Calculations on a (1 1 0)-oriented FeCo4 surface [I4/mmm] (film 6.9 angstroms in thickness) with DFT (PBEsol) yield a calculated energy gap of 0.00 eV.
With DFT (PBEsol), we obtain for ZnCd4Se5 [Cm] a calculated energy gap of 0.38 eV.
With HSE06@PBE, we obtain for a (11-20)-oriented Ga2AlPAs2 surface [P3m1] (film 8.0 angstroms in thickness) a calculated energy gap of 1.83 eV.
Calculations on a (1 0 0)-oriented YPtGa3 surface [I-4m2] (film 8.1 angstroms in thickness) with r2SCAN meta-GGA yield a calculated energy gap of 0.00 eV.
With WC, we obtain for Sr3Ca4 [Cm] a calculated energy gap of 0.00 eV.
Calculations on Sn2Pb6Se5Te3 [Pm] with DFT (PBE) (remark: doubtful: so small a gap may close between the k-points) yield a calculated energy gap of 0.04 eV.
Calculations on the (010) surface of ScCu2InO4 [C2/m] (4.9 Å film) with HSEsol yield a calculated energy gap of 1.82 eV.
With DFT (PBEsol), we obtain for a (0 1 0)-oriented Al3InP2Sb2 surface [Cm] (film 6.3 angstroms in thickness) a calculated energy gap of 0.30 eV.
Calculations on Ba2HfZrS6 [P21/c] with HSE06@PBE yield a calculated energy gap of 2.13 eV.
With DFT (PBEsol), we obtain for Si3Ge3N8 [R-3m] a calculated energy gap of 2.58 eV.
Calculations on a sheet of CdI2-type MgI2 [P-3m1] (1 layer) with r²SCAN+D3(BJ) yield a calculated energy gap of 4.26 eV.
In the lab, BiInSe3 (alloy, R-3m) shows a band gap of 0.85 eV (film, optical). With PBE+D3(BJ), we obtain for BiInSe3 [C2/m] a calculated energy gap of 0.45 eV.
Calculations on a (11-20)-oriented MgHgSeTe surface [P3m1] (film 8.9 angstroms in thickness) with revTPSS yield a calculated energy gap of 1.46 eV.
With HSE06@PBE, we obtain for CsKBr2 [P4/mmm] a calculated energy gap of 4.89 eV.
Calculations on a (1 1 1)-oriented NaTh3 surface [Pm-3m] (film 14.3 angstroms in thickness) with DFT-LDA yield a calculated energy gap of 0.00 eV.
Calculations on Mg3As2P4 [P-43m] with DFT-LDA yield a calculated energy gap of 0.00 eV.